Computed values

With PBEsol, we obtain for Zr3Pd4Si2 (space group #189) a volume per atom of 16.6 Å³/atom.
With PBE+D3(BJ), we obtain for Cd substituting for Ga in InGaSSe (space group P-6m2) (1 in 8) a lattice parameter a of 3.856 angstrom, a unit-cell edge length c of 15.93 angstrom, a doped-site bond distance d_avg, averaged over the 4 nearest neighbours of 2.594 angstrom and a volume change per atom of 0.487 %.
With r2SCAN, we obtain for the (100) surface of SrPd2As2 (space group I4/mmm) (8.7 Å film) a workfunction of 3.94 eV.
Calculations on germanium dioxide (GeO2) (space group #96) with HSE06@PBE yield a calculated minimum direct band gap of 4.911 eV. In the lab, GeO2 (rutile, P42/mnm) shows a band gap of 4.68 eV.
With r2SCAN+rVV10, we obtain for a sheet of La2GeBr2 (space group R-3m) (3 layers) an EA of 4.28 eV.
Calculations on Zr substituting for Hf in HfSSe (space group P3m1) (1 in 9) with HSE06@PBE yield a calculated largest gap near E_F of 1.330 eV and a calculated E_gap (HOMO-LUMO) of 1.330 eV.
Calculations on a neutral Ti-on-Pt antisite in TiPtSi (space group Pnma) (24-atom cell) with PBEsol yield a calculated E_gap (HOMO-LUMO) of 0.000 eV.
With PBE, we obtain for the (010) surface of beta-Ga2Se3 (space group Cc) (5.8 Å film) (remark: doubtful: it includes the strain energy of another functional's geometry) a specific surface energy of 0.30 J/m².
With WC, we obtain for hcp nickel (0001) (space group #194) (film 4.0 angstroms in thickness) a net magnetization of 0.70 Bohr magnetons per atom.
With PBE+D3, we obtain for beta-gallium oxide (100) (film 17.9 angstroms in thickness) an EA of 4.83 eV. In the lab, it shows an electron affinity of 4 eV (single crystal, (100) face, photoemission spectroscopy).
With r2SCAN, we obtain for a (110) film of FeN (about 9 Å thick, with Mn for the outermost Fe) a workfunction of 5.27 eV.
Calculations on a 2D sheet of Ge4S2SeTe with WC (remark: doubtful) yield an ionization energy of 4.33 eV.
Calculations on Ta3NbAsP3 (space group Cm) with PBE yield a volume per atom of 16.3 Å³/atom.
Calculations on a 2D sheet of WSeTe (space group #160) (3L) with PBE+rVV10L yield a calculated electronic band gap of 0.45 eV.
Calculations on the (10-10) surface of wurtzite InAs (space group P63mc) (7.6 Å film) with RPBE (remark: doubtful: it includes the strain energy of another functional's geometry) yield a specific surface energy of 0.33 J/m². Measurements on InAs (F-43m) find a surface energy of 0.43 J/m² (single crystal, (110) face, indentation).
With PET-MAD-S 1.6 (machine-learned potential), we obtain for NbWGe2Si2 (space group #12) a volume per atom of 14.8 Å³/atom.